First-principles data

According to NEVPT2, BaLa2MgO5 (Immm) has a Ni(II) ³T2 crystal-field band energy of 0.975 eV, an E(³T_1(F)) of Ni²⁺ of 1.88 eV and a Ni(II) ³T1(P) d–d band energy of 3.47 eV.

At the r²SCAN+rVV10 level, Sr2Ga (Pnma) shows a K_0 of 20 GPa.

According to r²SCAN+U, Ni2VO2(BO3) (P21212) has a mean atomic volume of 9 A^3/atom.

According to DFT-PBEsol, the (1 0 0) facet of Zr3Si (P4_2/n) has a work function of 3.6 eV.

According to DFT-PBEsol, L21 YbAu2In has a net spin moment of 0.0 μ_B/atom.

In the lab, Co (Fm-3m) shows a mean surface energy of 2.282 J/m² (high temperature, near melting point). According to r²SCAN+rVV10, the (1 1 1) facet of β-Co (without spin polarization) has a surface energy per unit area of 3.2 J/m2.

According to DFT-r2SCAN, Dy2TeS2 (Immm) has a m_h* along the heaviest direction of 1.81 m_0, an energy separation between the highest and second-highest valence bands at the VBM k-point of 0.38 eV, a minimum energy spacing between the highest and second-highest valence bands near the band edge of 0.27 eV and an absolute VBM offset between spin channels of 0.00 eV.

According to DFT-r2SCAN, the (0 0 1) facet of LaFe2Si2 (I4/mmm) has a work function of 1.9 eV.

According to RPBE, the (1 0 0) facet of HfZr4N (C2/c) has a DFT (RPBE) adsorption energy for H* of -1.036 eV.

Experimentally, AgAlS2 (I-42d) has a band gap of 3.13 eV (single crystal, room-temperature gap). At the HISS level, AgAlS2 (P3m1) shows a band gap calculated with HISS of 3.42 eV and a calculated difference between the lowest direct and fundamental band gaps (E_dir − E_g) in HISS of 0.10 eV.

At the r²SCAN+U+rVV10 level, Mn7As10O18Cl8 (P-1) shows an interlayer sliding barrier of 5.92 meV/Å².

At the r²SCAN+rVV10 level, RbBa2As5 (Cmc2_1) shows a mass per unit volume of 5.00 g/cm^3, an E_compound − E_competing phases of -11 meV per atom and a cohesive energy of the solid of 3.48 eV atom⁻¹.

At the DFT-r2SCAN level, Zr5B6 (Cmmm) shows a K_0 of 188 GPa.

At the the study of doping limits (r²SCAN, against HSE06's band edges) level, BaTe2O6 (Cmcm) shows an n-type doping limit (E_CBM − E_F) of 0.71 eV and a p-type doping limit above the VBM of 1.02 eV.

According to DFT-r2SCAN, the (31-1) surface of Sc2Ti2N3 (C2/m) has a surface energy per unit area of 1.5 J/m2.

At the r²SCAN+rVV10 level, NbO2F (Cc) shows a net spin moment of 0.0 μ_B/atom.

According to r²SCAN+rVV10, against HSE06's band edges, a V_{S} center in Li2Pb2S3 (R-3m) has a donor energy level below the bottom of the conduction band of 0.92 eV and a depth of the defect's deepest level from the nearer band edge of 0.83 eV.

According to DFT-r2SCAN, Pd7Al3 (C2/m) has a mass per unit volume of 9.51 g/cm^3, an E_compound − E_competing phases of 1 meV per atom, a cohesive energy of the solid of 4.71 eV atom⁻¹ and an electronic DOS g(E_F) of 0.29 per eV per atom.

At the r²SCAN+rVV10 level, Bi11In20NbSe48 (P1) shows a maximum atomic magnetic moment μ_max of 1.31 Bohr magnetons, a saturation magnetisation μ_0M_s of 0.00 T and an energy of the lowest non-ferromagnetic order relative to the ferromagnetic state of -2 meV per magnetic atom.

According to DFT-r2SCAN, RhSn2 (Fm-3m) has a net spin moment of 0.0 μ_B/atom.

According to DFT-PBEsol, the (310) surface of TiNb4C4 (I4/m) has a work function of 3.9 eV.

According to DFT-r2SCAN, the (11-24) facet of KCuTe (P6_3/mmc) has a VBM depth below vacuum of 3.6 eV.

At the G0W0@r²SCAN (with r²SCAN's spin-orbit coupling added) level, Pb2IBrF2 (P4/nmm) shows a minimum vertical band gap from one-shot GW with spin-orbit coupling of 3.20 eV and a calculated E_g,dir − E_g (G0W0+SOC) of 0.00 eV.

According to DFT-HSE06, Bi4Ge5IrO18 (Pm) has a calculated smallest direct gap of 2.43 eV.

According to r²SCAN+rVV10, the (10-10) facet of wurtzite LiCl has a VBM depth below vacuum of 7.8 eV.

According to r²SCAN+rVV10, CaTm2Te4 (P2/m) has a rigidity modulus of 26 GPa and a Young modulus of 63 GPa.

At the DFT-HSE06 level, 2H-AgAlO2 shows a N_v*K* (electrons, HSE06) of 1.3, a HSE06 conduction-band effective mass in the light-mass direction of 0.27 m_0, a HSE06 electron effective mass along the heaviest direction of 1.06 m_0, a minimum vertical separation between the two lowest conduction bands near the CBM (HSE06) of 1.53 eV, an assured n-type complexity factor calculated with the HSE06 hybrid functional of 1.3 and an assured conduction-band density of states effective mass at the HSE06 level of 0.65 m_0.

At the DFT-r2SCAN level, Sc5P4Se (I4/m) shows a mean atomic volume of 19 A^3/atom.

At the DFT-r2SCAN level, Zr2Te3 (R-3) shows a mean atomic volume of 29 A^3/atom.

At the r²SCAN+rVV10 level, ScTe (P6_3/mmc) shows a degree of elongation of the equilibrium particle shape of 1.18, an ECS flatness of 1, a weighted surface energy γ̄ (Wulff shape) of 0.79 J/m2, an energy of formation of a 5 nm nanocrystal of -1.187 eV atom⁻¹ and a Wulff crystal sphericity of 0.93.

According to DFT-r2SCAN, Ruddlesden-Popper Eu3Ti2O7 has a K_0 of 167 GPa.

According to DFT-r2SCAN, NdScSi (I4/mmm) has a mean atomic volume of 24 A^3/atom.